Calculated properties

Calculations on In2Al3P4As (R3m, No. 160) with HSE06 hybrid DFT yield an atomic volume of 23 Å³ per atom. Experiment gives unstrained ZnO (zinc blende, F-43m) a band gap of 3.27 eV. Calculations on B3 ZnO (+1.5% uniaxial strain along [001]) with mBJ yield a theoretical Eg^dir of 2.491 eV. Calculations on RbK4F5 (C2/m, No. 12) with HSE06 hybrid DFT yield a ΔHf of -2.8 eV atom⁻¹. With HSE06 hybrid DFT, we obtain for BaAl2S4 (I422) an atomic volume of 26 Å³ per atom. Calculations on Mg4P2O (I4/mmm, No. 139) with GGA-PBEsol yield a theoretical Eg of 1.4 eV. Calculations on BaAu (P6_3/mmc, No. 194) (on the lattice of BaIr) with r2SCAN meta-GGA yield a ρλ perpendicular to the c-axis of 22.87 10⁻¹⁶ Ω m² and a bulk resistivity × MFP, c direction of 12.15 10⁻¹⁶ Ω m². Calculations on Ba4SiGeO4Se4 (Pm, No. 6) with GGA-PBEsol (remark: doubtful) yield a hole conductivity effective mass (directional harmonic mean) of 0.775 m_e. Calculations on CuCNSe (P63mc) (on the lattice of CuCNS) with r2SCAN+D3(BJ) yield a theoretical Eg of 1.7 eV. When unstrained CoSi (FeSi type, P213) is measured, the density is 6.506 g/cm³. With r2SCAN meta-GGA, we obtain for CoSi (Pnma, No. 62) (+1% uniaxial strain along [010]) a cell parameter a of 5.236 angstrom, a b of 2.921 angstrom, a unit-cell edge length c of 5.963 angstrom, a mass density of 6.336 g/cm3, a mean nearest-neighbor separation of 2.265 angstrom and a minimum distance from Co to its nearest neighbors of 2.265 angstrom. With GGA-PBEsol, we obtain for SrTiP2O8 (C2/m, No. 12) (remark: without LO-TO splitting) a highest Γ-point phonon frequency of 1170 1/cm. With HSE06 hybrid DFT, we obtain for CsRbHOCl (P1, No. 1) a theoretical Eg^dir of 4.733 eV. With PBEsol on HSE06 bands+SOC, we obtain for SiGe (Fmmm) (remark: doubtful) an orientation-averaged electron mobility at 300 K of 5810 cm² V⁻¹ s⁻¹ and a hole mobility μh at 300 K (averaged over directions) of 1690 cm² V⁻¹ s⁻¹. With mBJ, we obtain for PdPt3S4 (Fmmm, No. 69) a me* of 0.95 m_e. With optB86b-vdW, we obtain for MgLaSn (P4/nmm, No. 129) an atomic volume of 28 Å³ per atom. Measurements on unstrained Bi2Te3 (R-3m) find a volume of 33.87 Å³/atom (diffraction). Calculations on tellurobismuthite (Bi2Te3) (+3% uniaxial strain along [11-20]) with GFN1-xTB (tight binding) yield an atomic volume of 30 Å³ per atom. With r2SCANh, we obtain for CsLi2Sb (R-3m, No. 166) a theoretical Eg^dir of 1.396 eV. Calculations on TaRh5 (Cmmm) with SG4 yield a N(E) within ~0.2 eV of EF of 0.812 states/eV per atom. With optB88-vdW, we obtain for LaNi2Sn (R-3m, No. 166) a ΔHf of -0.5 eV atom⁻¹. Calculations on NbRh3 (Pm-3m, No. 221) (-3% biaxial strain in the (111) plane) with PET-OMat-S (machine-learned potential) yield a strain energy of 49.45 meV per atom and an average in-plane stress (σxx + σyy)/2 (tensile > 0) of -19.26 GPa. Calculations on CeCuAl3 (Fmm2, No. 42) with GGA-PBEsol yield a magnetization M of 0.1 Bohr magnetons per atom. Measurements on unstrained PtGe2 (Pnnm) find a band gap of 0 eV (metallic, no gap). Calculations on PtGe2 (Pnnm, No. 58) (+2.4% uniaxial strain along [001]) with HSE12 yield a theoretical Eg of 0.0 eV. Calculations on Al2PAs (R-3m) with HSE06 hybrid DFT yield a theoretical Eg of 1.0 eV. With DFT-LDA, we obtain for Al4P2AsSb (R3m, No. 160) (at 4 GPa) a theoretical Eg of 0.0 eV. With SevenNet-0 (machine-learned potential), we obtain for Ca2ScIO6 (R3) a Hill shear modulus of 25.53 GPa, a Young's modulus (Voigt–Reuss–Hill average) of 67.48 GPa, a C11 of 116.0 GPa, a C12 of 72.23 GPa, a C13 of 34.68 GPa and a C33 of 78.39 GPa.